crystal	space group	system	functional	computed band-gap energy [eV]	expt.
wurtzite CdTe	P63mc	-	DFT-LDA	0.48	CdTe (P63mc): band gap = 1.47 eV (film, UV-Vis absorption)
Bi1 I1 Se1	Pnma, no. 62	(010)-oriented surface, 6.3-Å-thick slab	DFT (PBEsol)	1.26	bulk Bi1 I1 Se1 (Pnma): optical gap = 1.28 eV (optical absorption)
K2PbPCl	Cmmm	-	DFT-LDA	0.00	-
In6AlGaN8	Cm	-	DFT (PBEsol)	0.30	-
ordered Ba0.5Sr0.5TiO3	Fm-3m, no. 225	-	PBE0	4.04	Ba0.5Sr0.5TiO3 (alloy, Pm-3m): optical gap = 3.05 eV (film, spin-coated at 5500 rpm on Si(100), annealed 850 C, reflectance Tauc plot)
Be1 S1 Se2 Zn2	P3m1, no. 156	(11-20)-oriented surface, 3.8-Å-thick slab	r2SCAN meta-GGA	3.62	-
Ag1 P1 S3	C2/m, no. 12	(010)-oriented surface, 13.5-Å-thick slab	DFT (PBEsol)	1.39	-
hexagonal La2O2S	-	(11-20)-oriented surface, 6.1-Å-thick slab	PBE0@PBE	4.09	-
Mg2 O3 Zn1	Immm, no. 71	-	PBE+D4	2.66	-
Cs1 I3 Pb1	P4/mbm, no. 127	-	PBE0	2.88	-
Al1 Hg1 In1 Se4	C2, no. 5	-	HSE06@PBE	1.76	-
low cristobalite (SiO2)	-	(100)-oriented surface, 12.7-Å-thick slab	HSE06 hybrid DFT	3.84	bulk SiO2 (phase not stated): band gap = 9.0 eV (indirect)